{"formula": "trigonal BaZnOS", "sg": "P3m1", "experiment": "BaZnOS (Cmcm): band gap 3.9 eV (powder, diffuse reflectance)", "xc": "HSE06", "calculated energy band gap [eV]": 3.55}
{"formula": "tetragonal V8Pd", "sg": "I4/mmm", "case": "at 3 GPa", "xc": "HISS", "calculated energy band gap [eV]": 0.00}